Calculated properties

DFT (LDA) gives Si6C5Ge (Cm, no. 8) (+0.8% strain applied along the [001] axis) a D(E) averaged from about 0.4 eV below to about 0.4 eV above E_F of 0.084 states/eV per atom.
rVV10 predicts that PbSc2Te4 (R-3m) has an elastic modulus C33 of 49.32 GPa, an elastic modulus C44 of 13.92 GPa and a Poisson's ratio (Voigt–Reuss–Hill average) of 0.278.
SevenNet-0 (machine-learned potential) gives Hg2SeTe (P3m1) (remark: without LO-TO splitting) a top zone-centre optical mode of 144 cm-1.
PET-OMAD-S (machine-learned potential) gives tungsten trioxide (Pm-3m, no. 221) an average volume per atom of 13.8 Å³ per atom. In the lab, WO3 (P21/c) shows a volume of 13.22 Å³/atom (diffraction).
MACE-MPA-0 (machine-learned potential) predicts that Mg2CdZn2O5 (Imm2, no. 44) (remark: without LO-TO splitting) has a top zone-centre optical mode of 563 cm-1.
MACE-MPA-0 (machine-learned potential) gives PdCoSi2 (P21/m, no. 11) a bulk modulus B of 164 GPa.
PET-OMAD-S (machine-learned potential) gives Li4Cl3Br (Cmmm, no. 65) (-1% strain applied along the [100] axis) (remark: without LO-TO splitting) a top zone-centre optical mode of 413 cm-1.
DFT-PBEsol gives Na3AgS2 (Ibam, no. 72) (+1% isotropic strain within the (001) plane) an average volume per atom of 23.0 Å³ per atom. When unstrained Na3AgS2 (Ibam) is measured, the volume is 23.06 Å³/atom (diffraction).
DFT-PBE gives ZrRuN2 (R-3m) (+2% biaxial strain in the (0001) plane) a lowest optical-branch frequency at the BZ center (negative for an imaginary mode) of 100.6 cm-1.
DFT-PBEsol predicts that Ba2SrTi3O9 (Cm) (+1.5% biaxial strain in the (001) plane) has a lattice parameter a of 5.707 Å, a unit-cell parameter b of 17.07 Å, a c of 3.910 Å, a density ρ of 5.668 g cm⁻³, an average distance from each atom to its closest neighbor of 2.056 Å and a min. Ba–1NN distance of 2.752 Å.
r2SCAN+D3(BJ) predicts that W2SeTe3 (P21/m, no. 11) has a mean distance between the tungsten site and the 8 closest atoms of 2.742 Å.
DFT-PBE predicts that LiBiZr2O6 (P4/mmm, no. 123) has an electron effective mass m* of 0.46 m_e.